First-principles data

At2 Pa1 Te2 in C2/m; r2SCAN+rVV10; largest local spin moment inside an integration sphere: 0.96 μB
Ba1 F6 Ga1 in R-3m; r2SCAN; number of electrons in occupied 2p states per F atom: 5.6; band center ε_2p − E_F of occupied F states: -1.41 eV
O12 P3 V2 in P-1; HSE06; theoretical minimum direct energy gap: 2.08 eV
Ba2LuFeO6 in Fm-3m; r2SCAN+U; largest local spin moment inside an integration sphere: 2.79 μB
Mn1 Na6 Se4 in P6_3mc; r2SCAN+rVV10; mean atomic volume: 24.4 A^3/atom; vs lab value: volume 25.35 Å³/atom (diffraction)
Cl5 Dy3 O6 Si2 in C2/m; r2SCAN; number of electrons in occupied 5d states per Dy atom: 1.2; occupied Dy 5d band center relative to the valence band maximum: -2.24 eV; number of electrons in occupied 3p states per Si atom: 0.9; occupied Si 3p band center relative to the valence band maximum: -4.45 eV; number of electrons in occupied 2p states per O atom: 5.1; occupied O 2p band center relative to the valence band maximum: -2.61 eV
P3 Y7 in P6_3mc; r2SCAN+rVV10; Y 4d partial density of states at the Fermi level per eV per Y atom: 0.82; P 3p partial density of states at the Fermi level per eV per P atom: 0.10
LaAu6Ga4 in P-6m2; r2SCAN; elastic stiffness constant C11: 159 GPa; elastic stiffness constant C12: 107 GPa; elastic stiffness constant C13: 85.9 GPa; elastic stiffness constant C33: 155 GPa; elastic stiffness constant C44: 27.4 GPa
Ag2 S6 U1 Y2 in C2/m; r2SCAN; theoretical energy band gap: 0.79 eV
Ga1 H2 K1 in Pnma; HSE06; theoretical energy band gap: 2.30 eV
C2 Nb4 Sb1 Zn1 in P-6m2; r2SCAN; mean atomic volume: 15.2 A^3/atom
Ce1 F4 Rb1 in Pnma; r2SCAN+U; density of states effective mass for electrons: 32 mₑ; effective density of states in the conduction band at 300 K: 4.5e+21 cm⁻³; energy difference from the first conduction band to the next with the same spin: 0.00 eV; absolute energy difference between the majority- and minority-spin conduction band edges: 0.88 eV; m*_DOS,h: 24 mₑ; N_V (300 K): 2.9e+21 cm⁻³
Ti8VBi2 in C2/m; r2SCAN; elastic stiffness constant C46: 0.3 GPa
KBe2F5 in C2; r2SCAN; average Bader volume per K atom: 20.3 Å³; average Bader volume per Be atom: 1.3 Å³; average Bader volume per F atom: 16.1 Å³
BiSn2Te4 in Fdd2; r2SCAN+rVV10; principal EFG component V_zz at the Bi site: -5.27 ×10²¹ V/m²; asymmetry parameter of the electric field gradient at Bi: 0.04; Bi NQCC (absolute value): 53.8 MHz; highest nuclear quadrupole resonance frequency of bismuth: 8.97 MHz; principal EFG component V_zz at the Sn site: 1.69 ×10²¹ V/m²; asymmetry parameter of the electric field gradient at Sn: 0.73
Ce1 Li2 S4 Sb1 in Imma; r2SCAN shifted to the HSE06 gap; n_a(589 nm): 2.67; index of refraction along b at a wavelength of 589 nm: 2.64; index of refraction along c at a wavelength of 589 nm: 2.62
Cs2Ac2IrO7 in R-3c; r2SCAN; principal EFG component V_zz at the Cs site: -14.5 ×10²¹ V/m²; asymmetry parameter of the electric field gradient at Cs: 0.00; Cs NQCC (absolute value): 1.20 MHz; highest nuclear quadrupole resonance frequency of cesium: 0.258 MHz; principal EFG component V_zz at the Ac site: -18.7 ×10²¹ V/m²; asymmetry parameter of the electric field gradient at Ac: 0.06
ScNiPdIn in F-43m; r2SCAN; shear modulus: 48.0 GPa; Young's modulus (Y): 128 GPa; Poisson ratio: 0.34; mass density: 8.26 g cm⁻³; bulk modulus −V(∂P/∂V): 132 GPa; elastic anisotropy (universal index): 1.0
Ba2CuF6 in Cmce; r2SCAN+U; on-site magnetic moment m_Cu: 0.79 μB
Lu1 O19 Ta7 in P-6c2; r2SCAN shifted to the HSE06 gap; n_o(589 nm): 2.18; index of refraction along c at a wavelength of 589 nm: 2.25
LaRhSn3 in P2/m; r2SCAN; average interband dielectric loss factor ε″ over the 800–2500 nm band: 18
MnAu5 in P-62m; r2SCAN; abs(m_spin) on Mn (SOC): 4.35 μB
RaMnSbF in P4/nmm; r2SCAN+rVV10; theoretical minimum direct energy gap: 1.20 eV; theoretical band gap in the presence of spin-orbit coupling: 1.05 eV
Ag6 Bi1 In1 in P-6m2; r2SCAN; average Bader volume per Ag atom: 18.7 Å³; average Bader volume per In atom: 20.0 Å³; average Bader volume per Bi atom: 23.9 Å³